Calculated properties

Compound & Symmetry & Case & measured & Method & Remark & Result \\
\hline
PbSnS$_2$ & - & ultrathin sheet, in-plane strain: -0.75%, biaxial & - & DFT (PBEsol) & - & electron effective mass 0.19 m_0 \\
magnesium germanium phosphide & Pna2$_1$ & - & - & SevenNet-l3i5 (machine-learned potential) & - & E$_f$ -0.33 eV atom⁻¹ \\
PtPdSi & F-43m & - & - & DFT (PBEsol) & - & density of states within about 0.2 eV of the Fermi energy 0.455 states/eV per atom; average Fermi velocity 6.483 10⁵ m/s \\
PtCoSi$_2$ & Pmc2$_1$ & +2.4% uniaxial strain parallel to [100] & - & PET-OMat-S (machine-learned potential) & - & average volume per atom 13.5 A^3/atom \\
GeSiN$_2$O & Cm & (001) plane strained biaxially by -3.6% & - & AM05 & - & calculated smallest valence-to-conduction band gap at the same k-point 4.574 eV \\
AuAgHg$_6$ & R-3m & - & - & r2SCAN meta-GGA & doubtful: it includes the strain energy of another functional's geometry & E$_f$ 0.09 eV atom⁻¹ \\
Ga5PAs4 & R3m & +1.5% biaxial strain in the (0001) plane & - & DFT (PBEsol) & - & cell parameter a 4.031 Å; lattice constant c 48.30 Å; ρ 4.979 g/cm^3; mean nearest-neighbor separation 2.431 Å; minimum distance from P to its nearest neighbors 2.360 Å; longest P bond length in the first coordination shell 2.434 Å \\
half-Heusler yttrium platinum bismuthide & - & +2% uniaxial strain parallel to [111] & - & r2SCAN meta-GGA & - & energy difference ΔE with respect to the unstrained lattice 3.567 meV atom⁻¹; applied uniaxial stress (σ > 0 for tension) 2.303 GPa \\
W$_2$MoReS$_8$ & P3m1 & - & - & GFN1-xTB (tight binding) & doubtful: it relaxed to a cell whose proportions differ from the given one's by over 8% & density of states within about 0.4 eV of the Fermi energy 0.239 states/eV per atom; Hill shear modulus 23.25 GPa; Hill Young's modulus E$_H$ 61.61 GPa; C$_{11}$ 154.5 GPa; C$_{12}$ 64.09 GPa; C$_{13}$ 13.80 GPa \\
2H-tin disulfide & - & -1% uniaxial strain parallel to [1-100] & unstrained SnS2 (P-3m1): highest zone-centre phonon 339 cm⁻¹ (single crystal, room-temperature far-infrared reflectivity) & PBE+D3(BJ) & without LO-TO splitting & maximum zone-center phonon frequency (no LO-TO splitting) 338 1/cm \\
LaCoP$_3$ & C2/m & - & - & MACE-MPA-0 (machine-learned potential) & without LO-TO splitting & maximum zone-center phonon frequency (no LO-TO splitting) 460 1/cm \\
zincblende gallium antimonide & - & (001) plane strained biaxially by -1% & - & DFT (PBEsol) & - & average volume per atom 28.2 A^3/atom \\
In2NAs & P-4m2 & - & - & r2SCAN meta-GGA & - & C$_{44}$ 41.17 GPa; Hill-averaged Poisson ratio 0.329; calculated Vickers hardness (empirical relation) 5.063 GPa; longitudinal sound velocity v$_l$ (polycrystalline) 4.589 km/s; transverse acoustic velocity v$_T$ in polycrystalline form 2.316 km/s; elastic-constant Debye temperature T$_D$ 279.5 K \\
Ga$_3$AlN$_4$ & P-43m & -1% uniaxial strain parallel to [111] & - & DFT (PBEsol) & - & energy difference ΔE with respect to the unstrained lattice 1.344 meV atom⁻¹; applied uniaxial stress (σ > 0 for tension) -3.746 GPa \\
tetragonal strontium hafnate & I4/mcm & +0.75% uniaxial strain parallel to [100] & SrHfO3 (Pnma): band gap 6.1 eV (film, spectroscopic ellipsometry) & r²SCAN+rVV10 & - & calculated smallest valence-to-conduction band gap at the same k-point 4.585 eV \\
RuRhAl$_2$ & Fm-3m & - & - & DFT (PBEsol) & - & E$_f$ -0.91 eV atom⁻¹ \\